{"formula": "Au4C2N3F3", "sg": "P-62m", "xc": "LDA", "formation energy [eV/atom]": 0.38}
{"formula": "rhombohedral lead metagermanate", "sg": "R3c, No. 161", "xc": "SevenNet-l3i5 (machine-learned potential)", "formation energy [eV/atom]": -1.31}
{"formula": "orthorhombic Ag1 Cu3 Ni2 Sn2", "sg": "Amm2, No. 38", "xc": "MACE-MPA-0 (machine-learned potential)", "formation energy [eV/atom]": -0.01}
{"formula": "monoclinic Ag3 Ni3 Sn2", "sg": "Pm, No. 6", "xc": "PBE", "formation energy [eV/atom]": 0.01}
{"formula": "monoclinic HfO2", "sg": "P21/c", "xc": "LDA", "remark": "doubtful: it includes the strain energy of another functional's geometry", "formation energy [eV/atom]": -3.90, "expt.": "formation enthalpy -1145 kJ/mol, or -3.955 eV/atom (298 K, Barin thermochemical tables)"}
{"formula": "monoclinic Ni1 Si4 Ta3", "sg": "Pm, No. 6", "xc": "PET-OMat-S (machine-learned potential)", "formation energy [eV/atom]": -0.33}
{"formula": "monoclinic ordered Sb₀.₅P₀.₅AsAl", "sg": "Cm, No. 8", "xc": "TPSS", "remark": "doubtful: it includes the strain energy of another functional's geometry", "formation energy [eV/atom]": -0.17}
{"formula": "orthorhombic Co1 Fe1 Mn1 Ni1", "sg": "Pmmm, No. 47", "xc": "vdW-DF-cx", "remark": "not the ground state", "formation energy [eV/atom]": 0.04}
{"formula": "rhombohedral ordered In₀.₅Ga₀.₅P₀.₂₅Sb₀.₇₅", "sg": "R3m, No. 160", "xc": "PBE", "formation energy [eV/atom]": -0.10}
{"formula": "HfTaO4", "sg": "P21/c", "xc": "LDA", "formation energy [eV/atom]": -3.47}
{"formula": "CdZnO2", "sg": "P4/mmm", "xc": "r2SCAN+rVV10", "formation energy [eV/atom]": -1.20}
{"formula": "hexagonal Al1 Cu4 Si1", "sg": "P6̄m2, No. 187", "xc": "LDA", "remark": "doubtful: it includes the strain energy of another functional's geometry", "formation energy [eV/atom]": -0.03}
{"formula": "rhombohedral ordered Sn₀.₅Si₀.₅Sb", "sg": "R3m, No. 160", "xc": "LDA", "formation energy [eV/atom]": 0.27}
{"formula": "monoclinic C1 O4 Sn1", "sg": "P2₁, No. 4", "xc": "RPBE+D3", "remark": "doubtful: it includes the strain energy of another functional's geometry", "formation energy [eV/atom]": -1.12}
{"formula": "tetragonal As1 Cl1 Mn2", "sg": "P4mm, No. 99", "xc": "rev-vdW-DF2", "formation energy [eV/atom]": -0.16}
{"formula": "cubic P4 Si3", "sg": "I4̄3d, No. 220", "xc": "PBEsol", "remark": "doubtful: it includes the strain energy of another functional's geometry", "formation energy [eV/atom]": 0.03}
{"formula": "Zr3SnO8", "sg": "Pm-3m", "xc": "RPBE", "remark": "doubtful: it includes the strain energy of another functional's geometry", "formation energy [eV/atom]": -2.63}
{"formula": "hexagonal Re1 S1 Se1", "sg": "P6₃mc, No. 186", "xc": "rSCAN", "remark": "doubtful: it includes the strain energy of another functional's geometry", "formation energy [eV/atom]": -0.23}
{"formula": "trigonal ordered ReS₁.₅Te₀.₅", "sg": "P3m1, No. 156", "xc": "r2SCAN", "remark": "doubtful: it includes the strain energy of another functional's geometry", "formation energy [eV/atom]": -0.17}
{"formula": "orthorhombic ordered Ba₀.₅Sr₀.₅RuO₃", "sg": "Imm2, No. 44", "xc": "revPBE", "remark": "doubtful: it includes the strain energy of another functional's geometry", "formation energy [eV/atom]": -1.60}
{"formula": "orthorhombic Au3 Sb1", "sg": "Pmm2, No. 25", "xc": "r2SCAN", "remark": "doubtful: it includes the strain energy of another functional's geometry", "formation energy [eV/atom]": 0.13}
{"formula": "Ge2NbZrO6", "sg": "P4/mmm", "xc": "PBEsol", "formation energy [eV/atom]": -1.97}
{"formula": "Ta2Nb3C5", "sg": "Amm2", "xc": "PET-OMAD-S (machine-learned potential)", "formation energy [eV/atom]": -0.25}
{"formula": "orthorhombic Cr1 N2 Ta1", "sg": "Imm2, No. 44", "xc": "MACE-MPA-0 (machine-learned potential)", "formation energy [eV/atom]": -0.76}
{"formula": "YSc2InAs4", "sg": "I4/mmm", "xc": "LDA", "remark": "doubtful: it includes the strain energy of another functional's geometry", "formation energy [eV/atom]": -1.02}
{"formula": "hexagonal Mo1 Sc1 Ti6", "sg": "P6̄m2, No. 187", "xc": "LDA", "formation energy [eV/atom]": 0.09}
{"formula": "Al4Se3Te3", "sg": "P2/m", "xc": "LDA", "remark": "doubtful: it includes the strain energy of another functional's geometry", "formation energy [eV/atom]": -0.59}
{"formula": "Pb3Zn3S2Se4", "sg": "P4mm", "xc": "r2SCAN", "formation energy [eV/atom]": -0.50}
{"formula": "TaTiS2Se2", "sg": "P3m1", "xc": "vdW-DF2", "remark": "doubtful: it includes the strain energy of another functional's geometry", "formation energy [eV/atom]": -1.00}
{"formula": "Pb4FeTaO8", "sg": "Cmmm", "xc": "PBEsol", "formation energy [eV/atom]": -1.52}
{"formula": "monoclinic Hf1 N6 Nb1 Zr4", "sg": "Cm, No. 8", "xc": "PET-MAD-S 1.6 (machine-learned potential)", "formation energy [eV/atom]": -1.83}
{"formula": "rhombohedral As1 Br1 Zn2", "sg": "R3m, No. 160", "xc": "PBE+D3(BJ)", "formation energy [eV/atom]": -0.35}